{"compound": "NbW4Mo5", "space_group": "P4/mmm", "system": "+1% uniaxial strain along [001]", "method": "PET-MAD-S 1.6 (machine-learned potential)", "volume [A^3/atom]": 16}
{"compound": "NaPbRhH6", "space_group": "F-43m", "method": "GGA-PBEsol", "volume [A^3/atom]": 11}
{"compound": "LaRhP", "space_group": "#109", "method": "r²SCAN", "volume [A^3/atom]": 21}
{"compound": "Pd4Tl3", "space_group": "#148", "method": "r²SCAN+SOC", "volume [A^3/atom]": 19}
{"compound": "CuO (copper monoxide)", "space_group": "#64", "system": "uniaxial [100] strain of +1%", "method": "MACE-MPA-0 (machine-learned potential)", "remark": "doubtful: it relaxed to a cell whose proportions differ from the given one's by over 8%", "volume [A^3/atom]": 11, "expt.": "unstrained CuO (C2/c): volume = 10.13 Å³/atom (diffraction)"}
{"compound": "AgCu2In5", "space_group": "#8", "method": "r²SCAN", "volume [A^3/atom]": 21}
{"compound": "Hf7Co6", "space_group": "#166", "method": "GGA-PBEsol", "volume [A^3/atom]": 15}
{"compound": "HfTaNb4B8", "space_group": "#12", "system": "under biaxial strain of +0.75% in the (001) plane", "method": "PET-MAD-S 1.6 (machine-learned potential)", "volume [A^3/atom]": 11}